Simulation summary

Compound & Symmetry & Case & Theory & Result & lab value \\
\hline
TaWSe2Te2 & P-6m2 & -1% uniaxial strain along [1-100] & rev-vdW-DF2 & lattice parameter a 3.462 Å; cell length c 13.51 Å; density ρ 9.155 g/cm3; ⟨d$_{NN}$⟩ 2.666 Å; shortest Se–neighbor distance in the first coordination shell 2.607 Å; d$_{max}$ from Se to its first coordination shell 2.615 Å & - \\
SnGe2N4 & Pm & -2.25% uniaxial strain along [100] & DFT (PBE) & lattice parameter a 8.083 Å; length of lattice vector b 3.231 Å; cell length c 8.348 Å; density ρ 5.486 g/cm3; ⟨d$_{NN}$⟩ 1.892 Å; shortest Sn–neighbor distance in the first coordination shell 1.991 Å & - \\
Ag$_4$ClI$_3$ & P3m1 & - & PBE+D3(BJ) & lattice parameter a 4.402 Å; cell length c 14.01 Å; density ρ 5.987 g/cm3; ⟨d$_{NN}$⟩ 2.784 Å & - \\
Fe$_2$PtPd & Pmmm & - & DFT (PBEsol) & lattice parameter a 2.678 Å; length of lattice vector b 3.725 Å; cell length c 5.360 Å; density ρ 12.83 g/cm3; ⟨d$_{NN}$⟩ 2.655 Å & - \\
NiTi & P2$_1$/m & -3% biaxial strain in the (010) plane & DFT (PBE) & lattice parameter a 2.839 Å; length of lattice vector b 4.154 Å; cell length c 4.775 Å; density ρ 6.575 g/cm3; ⟨d$_{NN}$⟩ 2.471 Å; shortest Ni–neighbor distance in the first coordination shell 2.471 Å & NiTi (P21/m): a = 2.884, b = 4.11, c = 4.665 Å (10 K, powder neutron diffraction, on the paper's own axes); unstrained NiTi (martensite, P21/m): density = 6.45 g/cm³ \\
Sc$_2$ZnSnO$_6$ & P$\bar{6}$m2 & - & DFT (PBEsol) & lattice parameter a 3.482 Å; cell length c 11.40 Å; density ρ 5.132 g/cm3; ⟨d$_{NN}$⟩ 2.009 Å; shortest Sc–neighbor distance in the first coordination shell 2.067 Å; d$_{max}$ from Sc to its first coordination shell 2.067 Å & - \\
Au3Ag3In2Sn & P3m1 & - & DFT (PBE) & lattice parameter a 4.675 Å; cell length c 11.09 Å; density ρ 9.994 g/cm3; ⟨d$_{NN}$⟩ 2.767 Å & - \\
TaWMo$_6$ & Pm & +0.5% biaxial strain in the (001) plane & DFT (PBEsol) & lattice parameter a 2.746 Å; length of lattice vector b 4.481 Å; cell length c 10.27 Å; density ρ 12.40 g/cm3; ⟨d$_{NN}$⟩ 2.692 Å; shortest Ta–neighbor distance in the first coordination shell 2.745 Å & - \\
K$_2$Ag$_2$SeTe & P4mm & +1% biaxial strain in the (001) plane & DFT (PBEsol) & lattice parameter a 4.620 Å; cell length c 7.676 Å; density ρ 5.072 g/cm3; ⟨d$_{NN}$⟩ 3.004 Å; shortest Se–neighbor distance in the first coordination shell 2.804 Å; d$_{max}$ from Se to its first coordination shell 2.804 Å & - \\
Mg3Al2O6 & R3m & at 8 GPa & DFT (PBEsol) & lattice parameter a 3.102 Å; cell length c 39.79 Å; density ρ 3.349 g/cm3; ⟨d$_{NN}$⟩ 1.892 Å; shortest Mg–neighbor distance in the first coordination shell 1.897 Å; d$_{max}$ from Mg to its first coordination shell 1.939 Å & - \\
rock-salt NaBr & Fm$\bar{3}$m & - & r2SCAN meta-GGA & lattice parameter a 5.932 Å; density ρ 3.274 g/cm3; ⟨d$_{NN}$⟩ 2.966 Å; shortest Br–neighbor distance in the first coordination shell 2.966 Å; d$_{max}$ from Br to its first coordination shell 2.966 Å & a = 5.97 Å (298 K), density = 3.2 g/cm³ (single crystal, 293 K) \\
Fe$_6$GaSn & P4/mmm & at 5 GPa & DFT (PBEsol) & lattice parameter a 3.670 Å; cell length c 7.172 Å; density ρ 8.997 g/cm3; ⟨d$_{NN}$⟩ 2.528 Å; shortest Sn–neighbor distance in the first coordination shell 2.595 Å; d$_{max}$ from Sn to its first coordination shell 2.627 Å & - \\